Simulation summary

At the LDA level, ordered Mg0.5Zn0.5O [R3m, rhombohedral] (+2.4% biaxial strain parallel to (0001)) shows an electron effective mass m* of 0.24 m0. According to GGA-PBEsol, Cd3BeS3Se [R3m, rhombohedral] has a static dielectric constant of 9.9. At the GGA-PBEsol level, LaPd3N2I2 [Cc] shows a ΔHf of -0.28 eV/atom. At the GGA-PBEsol level, NbN [Fm-3m, cubic] shows a near-Fermi-level density of states (DOS, window half-width ≈ 0.2 eV) of 0.490 states/eV per atom and an avg. Fermi velocity vF of 8.429 10⁵ m/s. At the LDA level, La2FeTiS6 [Fm-3m] (remark: doubtful: it includes the strain energy of another functional's geometry) shows a ΔHf of -1.56 eV/atom. At the SCAN level, In3GaSbAs3 [Pm, monoclinic] shows an average volume per atom of 28.3 Å3/atom. According to GGA-PBEsol, ordered Ge1.5Si1.5N4 [P-6, hexagonal] has an electron effective mass m* of 0.37 m0. At the PET-MAD-S 1.6 (machine-learned potential) level, Si7C4Ge3 [R3m] shows a compression modulus of 125 GPa. According to GGA-PBEsol, BaPbZr2O6 [Amm2, orthorhombic] (+3% biaxial strain parallel to (001)) has a longest Zr–neighbour distance in the first coordination sphere of 2.155 Å and an out-of-plane strain normal to (001) of -2.275 %. According to GGA-PBEsol, LuVO3 [Pm-3m] has a near-Fermi-level density of states (DOS, window half-width ≈ 0.2 eV) of 0.519 states/eV per atom. At the GFN1-xTB (tight binding) level, InGaN2 [P3m1] (-3% biaxial strain in the (11-20) plane) shows a strain energy of 13.49 meV atom⁻¹ and a mean in-plane stress σ∥ (positive = tensile) of -4.914 GPa. According to WC, TiMoCo2 [Fm-3m, cubic] has a total magnetic moment per atom of 0.89 Bohr magnetons per atom. At the GGA-PBEsol level, BiSe3 [P4/mmm, tetragonal] shows an average volume per atom of 25.2 Å3/atom. At the PBE+D3(BJ) level, HfZrS3Se [P3m1, trigonal] shows an electron effective mass m* of 0.50 m0. At the r2SCAN+D3(BJ) level, GaTe [R3m, rhombohedral] shows a ΔHf of -0.42 eV/atom. In the lab, GaTe (C2/m) shows a formation enthalpy of -78 kJ/mol (298 K, calorimetry). According to PET-OMat-S (machine-learned potential), Mg2Pt [P6222, hexagonal] (-2% biaxial strain parallel to (10-10)) has an average volume per atom of 18.7 Å3/atom. According to SevenNet-0+D3(BJ) (machine-learned potential), ordered Cs0.5Li0.5S [P3m1, trigonal] has a ΔHf of -0.86 eV/atom. At the PBE0@PBE level, Ga2AlN3 [P3m1] (+2.25% shear strain between [1-100] and [0001]) shows a theoretical electronic band gap of 4.04 eV. In experiments on Ga2AlN3 (alloy, P63mc), the band gap is 4.09 eV (film, photoluminescence peak). According to WC, Fe5CoB6 [Amm2, orthorhombic] (+3.6% biaxial strain parallel to (100)) has a near-Fermi-level density of states (DOS, window half-width ≈ 0.4 eV) of 0.706 states/eV per atom, a spin polarization ratio near the Fermi energy of -42.15 % and a largest atomic spin magnetic moment of 1.704 μ_B. According to r²SCAN, AuSi2N3 [Cmc21, orthorhombic] (+1.2% biaxial strain parallel to (100)) (remark: doubtful) has a harmonic mean of the directional hole effective masses of 1.253 m0. At the PBE+D3(BJ) level, ordered AlTe0.5Se0.5 [R3m, rhombohedral] shows a stiffness matrix element C13 of 10.77 GPa, a stiffness matrix element C33 of 33.53 GPa, a stiffness matrix element C44 of 9.15 GPa and a ν_VRH of 0.248. According to PET-OMat-S (machine-learned potential), Hf2Zr4Ni3Pt3Ge6 [P-4m2] (+0.75% shear strain between [100] and [001]) has a strain energy of 0.229 meV atom⁻¹ and a shearing stress (τ) of 0.537 GPa. According to r²SCAN, rock-salt CsCl has an electron effective mass m* of 0.42 m0. According to GGA-PBEsol, InAlBi2 [R3m] (-0.8% biaxial strain in the (0001) plane) has an out-of-plane strain normal to (0001) of 0.548 %. According to r²SCAN, VRuSi [F-43m, cubic] (fixed VNiSi cell) has a near-Fermi-level density of states (DOS, window half-width ≈ 0.2 eV) of 1.226 states/eV per atom and an avg. Fermi velocity vF of 2.786 10⁵ m/s. According to PET-OMat-S (machine-learned potential), 4H-Ge (+1.2% biaxial strain parallel to (0001)) has an average volume per atom of 24.5 Å3/atom. In experiments on unstrained Ge (Fd-3m), the volume is 22.63 Å³/atom (diffraction). At the PET-OMat-S (machine-learned potential) level, GeVCSn [P-4m2, tetragonal] shows an average volume per atom of 18.6 Å3/atom. At the r2SCAN+SOC level, TlCl [Fm-3m] shows a shear modulus (VRH average) of 6.75 GPa, a polycrystalline Young's modulus (Hill) of 18.37 GPa, a stiffness matrix element C11 of 48.29 GPa, a stiffness matrix element C12 of 9.09 GPa, a stiffness matrix element C44 of 2.65 GPa and a ν_VRH of 0.362. Experiment gives TlCl (Pm-3m) a shear modulus of 9 GPa, a Young's modulus of 24 GPa and a Poisson's ratio of 0.33. According to r²SCAN, SrAg2Al2 [I4/mmm, tetragonal] (fixed SrAg2Sn2 cell) has a near-Fermi-level density of states (DOS, window half-width ≈ 0.2 eV) of 0.530 states/eV per atom. At the GGA-PBEsol level, TaSiC2 [P3m1, trigonal] shows a near-Fermi-level density of states (DOS, window half-width ≈ 0.2 eV) of 0.217 states/eV per atom. According to RPBE, HfO2 [P42/nmc, tetragonal] has an average volume per atom of 11.6 Å3/atom. As measured, HfO2 (P21/c) has a volume of 11.53 Å³/atom (diffraction). According to SevenNet-0+D3(BJ) (machine-learned potential), InGaY2N4 [P-42m, tetragonal] (+0.75% biaxial strain parallel to (100)) has an average volume per atom of 16.0 Å3/atom.